DFT results

- ScPd (space group No. 221): r2SCAN cell volume per atom 17.9 Å3/atom [measured: volume = 17.69 Å³/atom (diffraction)]
- SnSb2Te4 (space group No. 166): vdW-DF-cx cell volume per atom 31.8 Å3/atom [measured: volume = 31.94 Å³/atom (diffraction)]
- Zr4SiN2 (space group Cmcm): r2SCAN cell volume per atom 15.4 Å3/atom
- stannite Cu2CdGeS4: r2SCAN+rVV10 cell volume per atom 19.5 Å3/atom [measured: Cu2CdGeS4 (Pmn21): volume = 19.85 Å³/atom (diffraction)]
- Pt3O4 (space group No. 223): r2SCAN cell volume per atom 12.5 Å3/atom
- Cu2MgSiSe4 (space group No. 121): r2SCAN+rVV10 cell volume per atom 21.7 Å3/atom [measured: Cu2MgSiSe4 (Pmn21): volume = 21.98 Å³/atom (293 K, diffraction)]
- Y3GaSi3 (space group No. 63): r2SCAN cell volume per atom 20.8 Å3/atom
- LiCu6Au12 (space group No. 148): r2SCAN cell volume per atom 15.5 Å3/atom
- TiSn15O32 (space group Fmmm): r2SCANh cell volume per atom 11.8 Å3/atom
- KGaTe2 (space group No. 122): r2SCAN cell volume per atom 36.4 Å3/atom
- Y3CrC3 (space group Cmcm): r2SCAN+rVV10 cell volume per atom 16.1 Å3/atom
- beta-Nb2C (space group P-31m): r2SCAN cell volume per atom 14.1 Å3/atom
- CdAs (space group Pbca): r2SCAN cell volume per atom 23.9 Å3/atom
- BaYCuSe3 (space group No. 63): r2SCAN+rVV10 cell volume per atom 25.5 Å3/atom
- TaNb8 (space group I4/mmm): PBEsol cell volume per atom 17.6 Å3/atom
- alpha-TiO (space group C2/m): r2SCAN cell volume per atom 10.7 Å3/atom [measured: volume = 10.80 Å³/atom (diffraction)]